Simulation summary

Crystal & Symmetry & System & Theory & Remark & Result & experiment \\
\hline
BaO$_{3}$Sn & Cmcm & - & DFT-PBEsol & - & volume 14.4 Å³ per atom & BaO3Sn (Pm-3m): volume = 13.87 Å³/atom (diffraction) \\
AuCa$_{2}$Pt$_{5}$Y$_{4}$ & I4/mmm & - & DFT-PBEsol & - & bulk modulus 92 GPa & - \\
GeIn$_{4}$P$_{2}$S & I$\bar{4}$2m & - & DFT-HSE06 & doubtful & hole mass (harmonic mean over directions) 0.250 m_e & - \\
Bi$_{2}$Sc$_{3}$Te & C2/m & - & DFT-HSE06 & - & density of states within about 0.4 eV of the Fermi level 0.378 states/eV per atom & - \\
ordered ZnS$_{0.75}$Te$_{0.25}$ & Cm & - & DFT-HSE06 & - & calculated band gap 1.91 eV & - \\
ordered PbHg$_{0.5}$Zn$_{1.5}$Te$_{3}$ & P3m1 & - & DFT-r2SCAN & - & density 6.256 g/cm³; mean distance to the nearest neighbour 2.786 Å; lattice constant a 4.447 Å; lattice constant c 24.44 Å; mean distance from the Pb site to its 4 nearest neighbours 3.136 Å & - \\
Ba2Sr2Zn4Si3Ge & I4mm & - & DFT-r2SCAN & - & volume 24.7 Å³ per atom & - \\
ordered Cd$_{0.6}$Hg$_{0.4}$S$_{0.8}$Te$_{0.2}$ & Imm2 & +3% biaxial strain in the (100) plane & HISS+SOC & - & calculated band gap 0.65 eV & - \\
Sr2RuBO6 & Fm-3m & - & SCAN+rVV10 & not the ground state & net moment 0.30 μB per atom & - \\
C$_{2}$GaTi$_{3}$ & P6$_{3}$/mmc & - & DFT-HSE06 & - & density of states within about 0.4 eV of the Fermi level 0.227 states/eV per atom & - \\
Au$_{4}$BiSb$_{3}$Sr$_{4}$ & P$\bar{4}$3m & - & DFT-HSE06 & - & volume 29.0 Å³ per atom & - \\
ordered PbHf$_{0.5}$Zr$_{0.5}$O$_{3}$ & P1 & at 3 GPa & DFT-r2SCAN & - & volume 14.1 Å³ per atom & - \\
CNP$_{2}$V$_{4}$ & P$\bar{3}$m1 & - & PET-OMat-S (machine-learned potential) & - & elastic constant C44 162.6 GPa; Poisson's ratio (Hill average) 0.256; longitudinal speed of sound in a polycrystal 8.264 km/s; transverse speed of sound in a polycrystal 4.731 km/s; elastic Debye temperature 701.1 K & - \\
GeMg$_{2}$Rh$_{2}$ & C2/m & - & HSE12s & - & calculated band gap 0.00 eV & - \\
Al$_{4}$CO$_{4}$ & Cmc2$_{1}$ & +1.5% uniaxial strain along [001] & DFT-HSE06 & - & calculated band gap 5.09 eV & - \\
PSn & R3m & - & r²SCAN+rVV10 & - & volume 26.7 Å³ per atom & - \\